Simulation summary

## Mo₄WV₈ (Cm, No. 8)
r2SCAN meta-GGA results
ρ × λ (worst axis): 21.8 ×10⁻¹⁶ Ω m²

## VFr₄S₄ (P4₂/nmc, No. 137)
r2SCAN+rVV10 results
atomic volume: 38 Å³/atom

## Nb₁₀Ti₂Ba₆Si₈O₅₁ (P1, No. 1)
r2SCAN meta-GGA results
average Bader volume per Ba atom: 23.3 Å3
average Bader volume per Ti atom: 8.0 Å3
average Bader volume per Nb atom: 9.0 Å3
average Bader volume per Si atom: 2.8 Å3
average Bader volume per O atom: 15.7 Å3

## C₇H₅Cl₂FN₂O₃ (P1̄, No. 2)
r2SCAN+rVV10 results
atomic volume: 11 Å³/atom
lab value: volume = 11.38 Å³/atom (173 K, diffraction)